Calculated properties

According to r²SCAN+rVV10, ScCo3B2 (P6/mmm) (+3% uniaxial strain along [11-20]) has a density of states within about 0.2 eV of the Fermi energy of 0.509 states/eV per atom, a total energy per atom referenced to zero strain of 8.138 meV per atom and a σ_uniaxial (tensile > 0) of 8.623 GPa.

According to SCAN, Sc2MgZn (P4/mmm) (remark: doubtful: it includes the strain energy of another functional's geometry) has a formation energy from the elements of -0.3 eV/atom.

According to GFN1-xTB (tight binding), trigonal Al4NP3 (P3m1) has an arithmetic mean of the Voigt and Reuss shear moduli of 32.36 GPa, an isotropic Young's modulus in the Voigt–Reuss–Hill (VRH) scheme of 84.52 GPa, an elastic constant C11 of 119.7 GPa, an elastic constant C12 of 58.40 GPa, an elastic constant C13 of 40.22 GPa and an elastic constant C33 of 136.0 GPa.

At the HSE03 level, monoclinic V4NiPd (P2/m) shows a calculated band-gap energy of 0.0 eV.

According to hybrid DFT (HSE06), monoclinic MgLa2GeO6 (C2/m) has a calculated minimum direct band gap of 5.624 eV.

At the PBEsol+SOC level, marcasite osmium dinitride shows a density of states within about 0.2 eV of the Fermi energy of 0.272 states/eV per atom.

At the hybrid DFT (HSE06) level, orthorhombic HfTiPt2W2 (Imm2) (on the lattice of HfTiNi2W2) shows a density of states within about 0.2 eV of the Fermi energy of 0.540 states/eV per atom.

According to hybrid DFT (HSE06), tetragonal Li2NaTaS4 (P-42m) (+1.5% biaxial strain in the (001) plane) has a calculated minimum direct band gap of 4.319 eV.

Measurements on Mg3V2O8 (Cmce) find an optical gap of 3.85 eV (fundamental absorption boundary, optical absorption). At the PBE0 level, orthorhombic magnesium orthovanadate (Cmce) shows a calculated band-gap energy of 5.7 eV.

In experiments on RbTaO3 (C2/m), the volume is 16.53 Å³/atom (diffraction). At the DFT (r2SCAN) level, orthorhombic rubidium tantalate (Cmmm) shows a cell volume per atom of 14 Å³/atom.

According to OFR2, tetragonal silver cadmium iodide (I-42m) (+2.4% biaxial strain in the (100) plane) has a cell volume per atom of 37 Å³/atom.

According to DFT (PBEsol), cubic CoGa (P213) has a total magnetic moment per atom of 0.2 μB/atom.

At the DFT (PBEsol) level, Pb3CdSTe3 (R3m) (remark: doubtful) shows a ⟨ε∞⟩ of 24.52 and a n_avg (long-wavelength limit, mean over directions) of 4.952.

At the SCAN level, trigonal Mg3Cu2 (P-3m1) shows a cell volume per atom of 18 Å³/atom.

According to HSE12s, SrHg2Al2 (I4/mmm) (remark: without LO-TO splitting) has an ω_max(Γ) of 214 cm-1.

At the rSCAN level, Ga2NAs (P3m1) (remark: doubtful: the cell isn't fully relaxed) shows a cell volume per atom of 17 Å³/atom.

According to DFT (r2SCAN), orthorhombic SrMgZn2H8 (Cmmm) has a calculated band-gap energy of 1.0 eV.

At the DFT (PBEsol) level, tetragonal RbMgTlF4 (I4mm) (-1.2% biaxial strain in the (001) plane) (remark: without LO-TO splitting) shows an ω_max(Γ) of 469 cm-1.

According to DFT (PBEsol), orthorhombic magnesium silicon arsenide (Pna21) has a formation energy from the elements of -0.3 eV/atom.

According to DFT (PBEsol), tetragonal Cs4TlI4Cl (I4) has an elastic-constant Debye temperature TD of 94.60 K.

At the HISS+SOC level, tetragonal TiMoWAl (P4mm) shows a calculated band-gap energy of 0.0 eV.

According to PBEsol+DMFT, tetragonal CoPt (P4/nmm) has a highest long-lived on-site d-electron moment in the paramagnetic (PM) phase of 1.174 μB, a maximum instantaneous local moment of a d shell of 1.752 μB and a quasiparticle mass renormalization of 2.730.

According to DFT (PBEsol), YNi2In4 (I4/mmm) (remark: without LO-TO splitting) has an ω_max(Γ) of 206 cm-1.

According to DD-RSH-CAM, monoclinic Mg2CdHgSe4 (Pm) (+0.5% biaxial strain in the (100) plane) has a calculated minimum direct band gap of 2.302 eV.